Computed values

Formula	Symmetry	System	Functional	Remark	Result	lab value
Ba$_2$YO$_3$F	P4/nmm, tetragonal	-	SevenNet-l3i5 (machine-learned potential)	-	cell volume per atom 19.4 Å³/atom	-
HfFeNiSi$_2$	I-4m2, tetragonal	-2.4% axial strain along [001] at fixed cross-section	PET-OMat-S (machine-learned potential)	without LO-TO splitting	highest Γ-point phonon frequency 542 cm⁻¹	-
LiSrZnF6	P312	-	DFT (PBEsol)	-	wavenumber of the lowest-lying optical phonon at the Brillouin zone centre (negative if imaginary) 81.05 cm⁻¹	-
strontium disulfide (SrS$_2$)	I4/mcm, tetragonal	at p = 3 GPa	r2SCAN meta-GGA	-	unit-cell edge length a 6.036 Å; unit cell dimension c 7.528 Å; ρ 3.675 g/cm^3; average nearest-neighbor distance ⟨d$_{NN}$⟩ 2.409 Å; shortest Sr–X distance (X in the first shell) 3.046 Å; maximum distance from Sr to its first-shell neighbors 3.046 Å	SrS2 (I4/mcm) at ambient pressure: a = 6.095, c = 7.616 Å (cell quoted from ICSD entry 642)
Nb4N2PAs	P-6m2	-	TM	-	cell volume per atom 13.6 Å³/atom	-
HfMoS$_3$Te	P3m1, trigonal	at p = 1 GPa	DFT-LDA	-	cell volume per atom 19.4 Å³/atom	-
Ti4PAsBiSb	P2/m	+3% biaxial strain in the (001) plane	DFT (PBEsol)	without LO-TO splitting	highest Γ-point phonon frequency 432 cm⁻¹	-
ScTiIr$_2$	Cmmm, orthorhombic	-	mBEEF	-	cell volume per atom 15.5 Å³/atom	-
HfZrSbN	P-6m2, hexagonal	-	MACE-MPA-0 (machine-learned potential)	without LO-TO splitting	highest Γ-point phonon frequency 405 cm⁻¹	-
Pb$_6$S$_2$Te$_3$Se	Amm2, orthorhombic	-	HSE06 hybrid DFT	-	mean Te–neighbor distance (6 nearest neighbors) 3.208 Å	-
La4BiAsSb2	P2/m	-	DFT (PBEsol)	-	wavenumber of the lowest-lying optical phonon at the Brillouin zone centre (negative if imaginary) 57.64 cm⁻¹	-
ScBrI2	Cm	-	HSE06+D3	-	ρ 3.418 g/cm^3; average nearest-neighbor distance ⟨d$_{NN}$⟩ 2.575 Å; unit-cell edge length a 14.33 Å; unit-cell edge length b 4.460 Å; unit cell dimension c 6.359 Å; β (conventional cell) 115.1 degrees	-
manganese aluminum boride MAB phase	-	-	r2SCAN+rVV10	-	cell volume per atom 8.9 Å³/atom	volume 9.35 Å³/atom (diffraction)
NaYSeTe	R3m, rhombohedral	-	DFT-LDA	-	hole effective mass m$_h$* harmonically averaged over directions 0.365 m₀	-
SnPbGe4S2Te4	Cm	+1.5% biaxial strain in the (001) plane	MS0	-	calculated direct band gap 0.721 eV	-
LiSnAs	R-3m, rhombohedral	biaxially strained by -3% in the (10-10) plane	DFT-LDA	-	calculated band gap 0.00 eV	-
VIrSb	F-43m	at 2.5 GPa	HSE06 hybrid DFT	doubtful: the cells may be in different spin or electronic states, so their differences needn't come from the stated change; without LO-TO splitting	highest Γ-point phonon frequency 208 cm⁻¹	-
IrRuGe$_4$	P4/mmm, tetragonal	-	HSE06 hybrid DFT	-	ΔH$_f$ -0.16 eV/atom	-
Ga$_4$BSb$_5$	R3m, rhombohedral	-	SevenNet-0 (machine-learned potential)	-	arithmetic mean of the Voigt and Reuss shear moduli 14.71 GPa; Hill Young's modulus E$_H$ 39.84 GPa; elastic modulus C$_{11}$ 63.52 GPa; elastic modulus C$_{12}$ 34.22 GPa; elastic modulus C$_{13}$ 33.49 GPa; elastic modulus C$_{33}$ 81.26 GPa	-
ScInAl$_2$N$_4$	C2/m, monoclinic	biaxially strained by +0.8% in the (100) plane	DFT (PBEsol)	-	cell volume per atom 10.2 Å³/atom	-
lanthanum scandate (LaScO$_3$)	R3c, rhombohedral	at the lattice parameters of YScO$_3$	DD-r2SCANH	-	calculated direct band gap 6.955 eV	unstrained LaScO3 (Pnma): band gap 6.0 eV (onset of optical conductivity)
Li$_2$BaSrSb$_2$	P-3m1, trigonal	at the lattice parameters of Li$_2$BaCaSb$_2$	PET-OMAD-S+D3(BJ) (machine-learned potential)	-	wavenumber of the lowest-lying optical phonon at the Brillouin zone centre (negative if imaginary) 86.37 cm⁻¹	-
Ga$_2$TeSe	P-6m2, hexagonal	ε_[11-20] = +1.2%, uniaxial	r2SCAN+D3(BJ)	-	calculated band gap 0.53 eV	GaTe0.5Se0.5 (alloy, monoclinic, C2/m): band gap 1.8 eV (nanostructure, photoluminescence)
Ga$_3$BP$_4$	R3m, rhombohedral	ε_[0001] = +2%, uniaxial	r2SCAN meta-GGA	-	E$_{strain}$ 4.714 meV per atom; uniaxial stress (tension positive) 4.154 GPa	-